Simulation summary

| Compound | Symmetry | System | Theory | Result | experimental value |
|---|---|---|---|---|---|
| Cu2SeS | P3m1 | - | PET-MAD, harmonic (on a structure that the potential relaxed and DFT didn't) | frequency of the softest zone-centre optic mode with a machine-learning interatomic potential (negative when imaginary) 72 cm^-1; ω_max(Γ) (MLIP, no LO-TO splitting) 313 cm^-1; minimum phonon frequency over cell-doubling q-points with a machine-learned interatomic potential (negative values denote imaginary frequencies) 42 cm^-1; largest imaginary phonon frequency from a machine-learning potential (given as negative, 0 if none) 0 cm^-1; phonon ω_max (MLIP) 328 cm^-1; MLIP-predicted mean phonon wavenumber 181 cm^-1 | - |
| Ho2CuSb4 | #137 | - | r2SCAN+rVV10 | crystal density 8.48 g/cc; formation energy with respect to competing phases 2 meV atom⁻¹; DOS at EF 0.32 per eV per atom | - |
| GaPH3Cl | #8 | - | r2SCAN+D4 | cell volume per atom 17 Å3/atom | - |
| AgIn5Te8 | #111 | temperature: 300 | Boltzmann equation in PET-OMat, on a structure that the potential relaxed and DFT didn't | MLIP-BTE ⟨κ_lat⟩ at 300 K 1.34 W/(m·K); lattice thermal conductivity along the most conductive direction at 300 K from the Boltzmann transport equation with a machine-learned potential 1.59 W/(m·K); phonon thermal conductivity κph in the direction where it is lowest, from the Boltzmann equation with an ML potential at 300 K 0.84 W/(m·K); κph anisotropy ratio (max/min, 300 K, MLFF + BTE) 1.90; Tr(κL)/3 of the isotope-pure crystal at 300 K from the phonon Boltzmann equation with an ML interatomic potential 1.35 W/(m·K); mode-averaged relative phonon linewidth ⟨Γ/ω⟩ (MLFF + BTE, 300 K) 2.0 % | thermal conductivity = 1.08 W/(m K) (polycrystal, 295 K, laser flash) |